Crystal	Symmetry	Case	Method	Remark	Result	experimental value
iron gallium telluride (FeGa₂Te₄)	P4̄2m	-	r²SCAN	not the ground state	ΔEf -0.30 eV per atom	-
intermetallic SrMgTiPt₂	I4̄m2	-	r2SCAN+SOC	-	DOS near EF (about ±0.2 eV) 0.743 states/eV per atom	-
strontium tantalum nitride (SrTaN₂)	R3̄m	-	HISS	-	minimum optical phonon frequency ω_min at the Γ point (imaginary modes negative) 117.2 cm⁻¹	-
lithium silver gallium telluride (LiAgGa₂Te₄)	I4̄2m	-	r²SCAN	-	directionally averaged hole effective mass (harmonic mean) 0.291 mₑ	-
AgGa	R-3m	-	GGA-PBEsol	-	density ρ 8.888 g cm⁻³; average nearest-neighbor distance 2.790 Å; lattice parameter a 2.942 Å; unit cell dimension c 13.28 Å; average distance from the Ag site to its 12 nearest neighbors 2.866 Å	-
ordered Sn₀.₂₅Si₀.₁₂₅Ge₀.₆₂₅	Cm	biaxially strained by +3% in the (001) plane	GGA-PBEsol	-	mean atomic volume 26.1 A^3/atom	-
Mg₃BN₃	P4/mmm	-	WC	doubtful: the gap is so narrow that the bands may be inverted	directionally averaged hole effective mass (harmonic mean) 0.999 mₑ	-
intermetallic MgTiPd₂	Fm3̄m	-	HSE	-	ΔEf -0.70 eV per atom	-
LaBiO₂Se	P2₁/m	+1.5% [001] uniaxial strain	DD-r2SCANH	-	calculated band gap 3.43 eV	-
In	I4/mmm	-	r2SCAN+SOC	-	basal-plane ρλ 7.889 10⁻¹⁶ Ω m²; ρλ figure of merit for c-axis transport 6.997 10⁻¹⁶ Ω m²	-
ordered Hf₀.₅Zr₀.₅O₂	Pmmn	strained +0.75% in shear between [010] and [100]	r²SCAN	-	strain energy per atom 0.349 meV/atom; τ 1.332 GPa	-
cesium vanadium iodide (CsVI₃)	P6₃/mmc	-	MACE-MPA-0 (machine-learned potential)	not the ground state	mean atomic volume 41.2 A^3/atom	volume = 38.72 Å³/atom (diffraction)
gallium vanadium oxide (GaVO₄)	Cmcm	-	PET-MAD-S 1.6+D3(BJ) (machine-learned potential)	without LO-TO splitting	highest-frequency Γ mode without LO–TO splitting 963 cm⁻¹	-
niobium silicide (Nb₅Si)	Cmmm	-	HISS	-	mean atomic volume 17.0 A^3/atom	-
ordered SnZr₀.₅Ti₀.₅S₂Se₂	C2/m	-	r2SCAN+D3(BJ)	-	mean atomic volume 23.7 A^3/atom	-
intermetallic Ti₅Ru	Cmmm	+1% [100] uniaxial strain	GGA-PBEsol	-	DOS near EF (about ±0.2 eV) 1.274 states/eV per atom; strain energy per atom 0.841 meV/atom; uniaxial normal stress (compression negative) 1.743 GPa	-
Ta4C3Si	Pmm2	-	SevenNet-l3i5 (machine-learned potential)	doubtful: it relaxed to a cell whose proportions differ from the given one's by over 8%	Voigt–Reuss–Hill shear modulus 37.28 GPa; polycrystalline Young's modulus (Hill) 106.5 GPa; ν (Hill average) 0.428; aggregate compressional wave velocity VP 4.884 km s⁻¹; aggregate shear-wave velocity VS 1.727 km s⁻¹; Debye characteristic temperature from elastic data 248.0 K	-
ordered GeS₀.₂Se₀.₂Te₀.₆	Cm	biaxially strained by -2% in the (001) plane	r2SCAN+SOC	-	mean atomic volume 25.4 A^3/atom	-
Al3P2As	Pmm2	-	HLE17	-	directionally averaged hole effective mass (harmonic mean) 0.504 mₑ	-
ordered SrAg₄Zn₀.₅Hg₀.₅	P6̄m2	-	DFT-LDA	-	DOS near EF (about ±0.4 eV) 0.377 states/eV per atom	-
intermetallic La₄Cd₃Ga	R3̄m	in the La₄Zn₃Ga lattice	HSEsol+SOC	-	DOS near EF (about ±0.2 eV) 0.940 states/eV per atom	-
sodium chloride (NaCl₂)	C2/m	-	HISS	doubtful: it relaxed to a cell whose proportions differ from the given one's by over 8%; without LO-TO splitting	highest-frequency Γ mode without LO–TO splitting 559 cm⁻¹	-
NaO₃At	R3c	-	HSE	doubtful: two programs disagree under PBEsol	calculated band gap 2.78 eV	-
omega-phase Nb	-	-1.5% [11̄00] uniaxial strain	GGA-PBEsol	-	minimum optical phonon frequency ω_min at the Γ point (imaginary modes negative) -174.6 cm⁻¹	-